DFT results

Formula	Space group	System	Theory	Bulk modulus [GPa]	expt.
GeZrO$_4$	No. 7	-	SevenNet-l3i5 (machine-learned potential)	186	GeZrO4 (I41/a): bulk modulus = 238 GPa (high-pressure angle-dispersive powder X-ray diffraction)
NiCo$_3$	No. 44	-	SevenNet-l3i5 (machine-learned potential)	154	-
InGaSbBi	No. 156	3 + 3 superlattice	PET-MAD-S 1.6 (machine-learned potential)	41	-
AlGaInAs$_3$	No. 6	1 + 1 superlattice	PET-OMat-S (machine-learned potential)	57	-
NiMnCo$_4$Fe$_2$	No. 123	1 + 1 superlattice	MACE-MPA-0 (machine-learned potential)	143	-
CeLaCl$_6$	No. 174	-	MACE-MPA-0 (machine-learned potential)	36	-
GaInNAs	No. 6	1 + 1 superlattice	MACE-MPA-0 (machine-learned potential)	71	-
Hf$_2$HgZnO$_6$	No. 148	2 + 2 superlattice	MACE-MPA-0 (machine-learned potential)	175	-
Pb$_2$La$_3$Ca$_3$	No. 166	1 + 1 superlattice	PET-MAD-S 1.6 (machine-learned potential)	36	-
Ru4Ir2CoNi	P4/mmm	1 + 1 superlattice	MACE-MPA-0 (machine-learned potential)	314	-
Ga$_2$AsP	No. 115	3 + 3 superlattice	PBE	69	-
SnHfPbBaO$_6$	No. 123	2 + 2 superlattice	SevenNet-0 (machine-learned potential)	153	-